Computed values

At the r2SCAN meta-GGA level, Zr4NiGa (P4/mcc) shows an average DOS within approximately ±0.4 eV of the Fermi level of 1.161 states/eV per atom.
At the BEEF-vdW level, the (100) surface of SrMgAgSn2 (I-4m2) (6.9 Å film) (remark: doubtful: it includes the strain energy of another functional's geometry) shows a surface energy γ of 0.76 J/m^2.
At the r2SCAN meta-GGA level, FePt3 (I4/mmm) shows an average DOS within approximately ±0.4 eV of the Fermi level of 0.845 states/eV per atom, a spin polarization near EF of -14.70 % and a maximum site-projected spin moment of 3.435 Bohr magnetons. As measured, FePt3 (Pm-3m) has an ordered moment of 3.3 μB (for Fe).
According to HSE06 hybrid DFT, Mg2Rh5CoB2 (P4/mbm) (remark: doubtful: the run may have ended in a false, metastable or unconverged electronic or spin state) has a spin polarization near EF of -5.63 %.
At the PET-OMat-S (machine-learned potential) level, SnGeC2 (P-4m2) shows an average volume per atom of 14.2 Å³ per atom.
At the MACE-MPA-0 (machine-learned potential) level, the (11-20) surface of AlB3P2As2 (P3m1) (6.7 Å film) shows a surface energy γ of 0.65 J/m^2.
At the DFT (PBEsol) level, the (11-20) surface of YScAl2N4 (R3m) (4.7 Å thick) (remark: doubtful: the cell isn't fully relaxed) shows a VBM depth below vacuum of 3.84 eV.
At the DFT (PBEsol) level, In4La2PtLi (Pm) shows an average DOS within approximately ±0.4 eV of the Fermi level of 0.604 states/eV per atom.
According to PET-OMat-S (machine-learned potential), neutral interstitial B in Y8Ru (P-62m) (Y-rich limit, 27-atom supercell) has an E_form of 0.41 eV.
According to DFT-LDA, Ti3VN4 (Cmmm) has an average DOS within approximately ±0.4 eV of the Fermi level of 0.499 states/eV per atom.
At the r2SCAN meta-GGA level, As substituting for Sn (site 2 of 3) in Ca2RhIr3Sn4 (C222) (1 in 12) shows a lattice parameter a of 6.275 Å, a b-axis length of 6.266 Å, a cell length c of 10.78 Å, a mean distance between the dopant and its 4 nearest neighbours of 2.476 Å and a change in average atomic volume of -1.140 %.
At the DFT (PBEsol) level, the (110) surface of Ti5Mo3 (P4/mmm) (6.7 Å thick) shows an average DOS within approximately ±0.2 eV of the Fermi level of 1.620 states/eV per atom.
According to vdW-DF2, a substitutional Cd impurity at the In site in AgInHfS4 (Imma) (1 of 4 replaced) has a calculated maximum gap around the Fermi energy of 0.721 eV and a calculated HOMO-LUMO energy gap ΔEHL of 0.000 eV.
At the DD-RSH-CAM level, neutral interstitial H in cuprous mercuric iodide (Cu2HgI4) (P-42m) (supercell of 28 atoms) shows a calculated maximum gap around the Fermi energy of 1.940 eV, a calculated HOMO-LUMO energy gap ΔEHL of 1.940 eV, a total spin magnetic moment of the cell of 1 Bohr magnetons and a maximum site-projected spin moment of 0.236 Bohr magnetons. Experimentally, Cu2HgI4 (I-42m) has a band gap of 1.96 eV (film, optical measurement).
According to SevenNet-0 (machine-learned potential), a neutral Ba vacancy (site 1 of 2) in Ba4TaRu3O12 (R-3m) (40-atom supercell, elemental reference states) has an E_form of 5.52 eV.
According to r2SCAN meta-GGA, Zn2In3 (P63/mmc) has a lattice parameter a of 4.486 Å and a cell length c of 12.90 Å.
At the EAM (force field) level, W5Ta3Mo (Imm2) shows an average volume per atom of 16.4 Å³ per atom.
According to r2SCAN meta-GGA, a substitutional Na impurity at the Ba site in barium orthogermanate (Ba2GeO4) (I4/mmm) (1 of 10 replaced) has a calculated maximum gap around the Fermi energy of 3.204 eV and a calculated HOMO-LUMO energy gap ΔEHL of 0.000 eV.
According to optPBE-vdW, neutral antisite Bi on the Mg sublattice in Mg2BiO4 (I41/amd) (supercell of 28 atoms) has an average DOS within approximately ±0.4 eV of the Fermi level of 0.211 states/eV per atom.
At the vdW-DF level, the (010) surface of YNiZn3 (P21/m) (8.0 Å thick) (remark: doubtful: it includes the strain energy of another functional's geometry) shows a surface energy γ of 1.40 J/m^2.
According to r2SCAN meta-GGA, a substitutional In impurity at the Bi site (site 1 of 2) in Ca8Bi5S (I-4) (1 of 10 replaced) has a lattice parameter a of 9.479 Å, a cell length c of 9.713 Å, a mean distance between the dopant and its 8 nearest neighbours of 3.422 Å and a change in average atomic volume of 0.914 %.
At the HSE06 hybrid DFT level, Zr6MnIn2 (P-62m) (remark: doubtful: it includes the strain energy of another functional's geometry) shows a formation enthalpy of -0.02 eV per atom.
According to LDA+SOC, a substitutional As impurity at the Li site in lithium niobite (LiNbO2) (1 of 8 replaced) has a total spin magnetic moment of the cell of 1.992 Bohr magnetons, a maximum site-projected spin moment of 0.639 Bohr magnetons and a largest magnitude of the atomic orbital moment μL of 0.006 Bohr magnetons.
According to r2SCAN meta-GGA, a substitutional Mo impurity at the Pt site in fct CoPt (1 of 16 replaced) (remark: doubtful) has a lattice parameter a of 2.675 Å, a cell length c of 3.726 Å, a mean distance between the dopant and its 12 nearest neighbours of 2.644 Å and a change in average atomic volume of -0.077 %.